{"formula": "CuAsTe2", "sg": "Cm, monoclinic", "xc": "HSE06", "theoretical smallest direct band-gap energy E_g,dir [eV]": 0.11, "crystal density [g/cm3]": 5.97, "formation energy ΔE_cp relative to the most competing phases [meV atom⁻¹]": 86}
{"formula": "SbNF8", "sg": "Cm, monoclinic", "xc": "HSE06", "theoretical smallest direct band-gap energy E_g,dir [eV]": 4.75}
{"formula": "LaBiNb2O8", "sg": "C2, monoclinic", "xc": "PBEsol", "theoretical smallest direct band-gap energy E_g,dir [eV]": 3.11}
{"formula": "BiSeBr", "sg": "Pnma, orthorhombic", "xc": "HSE06", "theoretical smallest direct band-gap energy E_g,dir [eV]": 2.09, "measured": "BiSeBr (Pnma): smallest direct gap 1.54 eV (film, room-temperature photoluminescence peak)"}